According to r²SCAN, AlGa2Ni5 in I4/mmm has an average volume per atom of 11 A^3/atom.

Experiment gives C5HN9O4 (P21/c) a volume of 12.03 Å³/atom (100 K, diffraction). According to r2SCAN+rVV10, C5HN9O4 in P21/c has an average volume per atom of 12 A^3/atom.

According to r²SCAN, PbLa2S4 in I-42d has an average volume per atom of 24 A^3/atom.

According to r²SCAN, WLaN3 in P4mm has an average volume per atom of 13 A^3/atom.

According to r²SCAN, CrMn2AlC in P4/mmm has an average volume per atom of 12 A^3/atom.

At the r2SCAN+rVV10 level, Y3LaTe6 in P21/m shows an average volume per atom of 33 A^3/atom.

At the r²SCAN level, CuCo3La2As4 in P-4m2 shows an average volume per atom of 17 A^3/atom.

At the r²SCAN level, Pd2Rb3O6 in R-3 shows an average volume per atom of 18 A^3/atom.